Simulation summary

We ran GGA-PBEsol on ZrN in P6_3/mmc (-1% (11-20) biaxial strain) (remark: without LO-TO splitting) and found that its top optical phonon is 661 cm⁻¹.
We ran PET-OMat-S (machine-learned potential) on Sc2AlBi3 in P-6m2 (remark: doubtful: it relaxed to a cell whose proportions differ from the given one's by over 8%; without LO-TO splitting) and found that its top optical phonon is 217 cm⁻¹.
We ran PW91 on BaSnZr2O6 in Pmm2 (remark: without LO-TO splitting) and found that its top optical phonon is 691 cm⁻¹.
When SnS2 in Fd-3m (+2% uniaxial strain along [110]) is calculated with r²SCAN (remark: without LO-TO splitting), the top optical phonon is 320 cm⁻¹. As measured, unstrained SnS2 (P-3m1) has a highest zone-centre phonon of 339 cm⁻¹ (single crystal, room-temperature far-infrared reflectivity).